{"compound": "YIr2Si2", "space_group": "P4/nmm", "method": "r2SCAN", "DOS within ~0.4 eV of EF [states/eV per atom]": 0.439}
{"compound": "Sr4BiP2", "space_group": "I-42d", "system": "Ba substituting for Sr, 1 in 16", "method": "HISS", "DOS within ~0.4 eV of EF [states/eV per atom]": 0.597}
{"compound": "HfVGa", "space_group": "Imma", "system": "Ti substituting for V, 1 in 12", "method": "PBEsol", "remark": "doubtful: it relaxed to a cell whose proportions differ from the given one's by over 8%", "DOS within ~0.4 eV of EF [states/eV per atom]": 0.913}
{"compound": "Ti5P3", "space_group": "P6_3/mcm, no. 193", "system": "Ta_Ti (5-fold site), substituted fraction x = 1/20", "method": "LDA", "DOS within ~0.4 eV of EF [states/eV per atom]": 0.871}
{"compound": "Ta5WCo4", "space_group": "P4/mmm, no. 123", "method": "PBEsol", "DOS within ~0.4 eV of EF [states/eV per atom]": 1.130}
{"compound": "Ti5Mo3C2N2", "space_group": "C2, no. 5", "system": "P_C (next to 3 Mo and 3 Ti), substituted fraction x = 1/6", "method": "r2SCAN", "DOS within ~0.4 eV of EF [states/eV per atom]": 0.623}
{"compound": "PuSb", "space_group": "Fm-3m", "method": "PBEsol+SOC", "DOS within ~0.4 eV of EF [states/eV per atom]": 2.718, "max. atomic spin moment ms [μB]": 4.632, "max. abs. orbital moment on a single atom [μB]": 3.022, "measured": "ordered moment 0.75 μB (single crystal, for Pu, neutron diffraction)"}
{"compound": "4Hb-TaS2", "space_group": "P6_3/mmc, no. 194", "system": "Ni_Ta (site 1 of 2), doped with 25% nickel", "method": "PBEsol", "DOS within ~0.4 eV of EF [states/eV per atom]": 0.484, "total magnetic moment per cell [μB]": 0.000, "max. atomic spin moment ms [μB]": 0.000}
{"compound": "Co5NiAl6", "space_group": "P2/m", "system": "Fe substituting for Al (site 3 of 3), 1 in 18", "method": "r2SCAN", "remark": "doubtful", "DOS within ~0.4 eV of EF [states/eV per atom]": 0.338, "spin polarisation near the Fermi level [%]": 27.10, "total magnetic moment per cell [μB]": 8.845, "max. atomic spin moment ms [μB]": 3.058}
{"compound": "Cu14ZnSn", "space_group": "Amm2, no. 38", "system": "neutral v_Cu (site 1 of 7), 48 atoms/cell", "method": "HSE06", "DOS within ~0.4 eV of EF [states/eV per atom]": 0.237}
{"compound": "D019 MoCo3", "space_group": "P63/mmc", "system": "Cd substituting for Mo, 1 in 6", "method": "HSE06", "remark": "doubtful: the cell isn't fully relaxed", "DOS within ~0.4 eV of EF [states/eV per atom]": 0.473, "spin polarisation near the Fermi level [%]": 3.71, "total magnetic moment per cell [μB]": 34.27, "max. atomic spin moment ms [μB]": 2.090}
{"compound": "NbW3Se4Te4", "space_group": "P3m1, no. 156", "system": "neutral v_Te (site 3 of 4), 36 atoms/cell", "method": "r2SCAN", "DOS within ~0.4 eV of EF [states/eV per atom]": 0.176}
{"compound": "CaSc2Pd2", "space_group": "P4/mbm, no. 127", "method": "r2SCAN", "DOS within ~0.4 eV of EF [states/eV per atom]": 0.786}
{"compound": "Ti2TaB6", "space_group": "P-31m", "system": "neutral Ta-on-Ti antisite, 54-atom cell", "method": "optB88-vdW", "DOS within ~0.4 eV of EF [states/eV per atom]": 0.234}
{"compound": "Pd9In2Sb", "space_group": "P4/mmm, no. 123", "method": "PBEsol", "DOS within ~0.4 eV of EF [states/eV per atom]": 0.602}
{"compound": "Zr4NiS8", "space_group": "C2/m, no. 12", "system": "neutral C_i, 26 atoms/cell", "method": "BLYP", "DOS within ~0.4 eV of EF [states/eV per atom]": 0.385}
{"compound": "ordered PtS0.2Se1.6Te0.2", "space_group": "P3m1, no. 156", "method": "GFN1-xTB (tight binding)", "DOS within ~0.4 eV of EF [states/eV per atom]": 0.304}
{"compound": "AuCu2GeTe4", "space_group": "I-42m, no. 121", "system": "Br_Te, substituted fraction x = 1/16", "method": "HSEsol", "DOS within ~0.4 eV of EF [states/eV per atom]": 0.325}
{"compound": "ordered Hf0.75Ti0.25Se1.5Te0.5", "space_group": "P2/m, no. 10", "system": "Sb_Se (next to 3 Hf), substituted fraction x = 1/24", "method": "optB88-vdW", "DOS within ~0.4 eV of EF [states/eV per atom]": 0.341}
{"compound": "ordered Sn0.25Ge0.6875Si0.0625", "space_group": "P3m1, no. 156", "system": "Pb_Sn (site 3 of 4), substituted fraction x = 1/12", "method": "r2SCAN", "DOS within ~0.4 eV of EF [states/eV per atom]": 0.131}
{"compound": "Y3Zn2Al3", "space_group": "Cmcm", "method": "mTASK", "DOS within ~0.4 eV of EF [states/eV per atom]": 0.518}
{"compound": "ordered HfS1.25Te0.75", "space_group": "Pm, no. 6", "system": "Sb_Te (site 3 of 3), substituted fraction x = 1/6", "method": "rVV10", "DOS within ~0.4 eV of EF [states/eV per atom]": 0.205}
{"compound": "YNbAsO", "space_group": "P4/nmm, no. 129", "system": "neutral v_Nb, 32 atoms/cell", "method": "HSE06", "DOS within ~0.4 eV of EF [states/eV per atom]": 0.210}
{"compound": "Ca3Pd8Au", "space_group": "Cm, no. 8", "system": "neutral v_Pd (site 1 of 4), 36 atoms/cell", "method": "optB88-vdW", "DOS within ~0.4 eV of EF [states/eV per atom]": 0.582}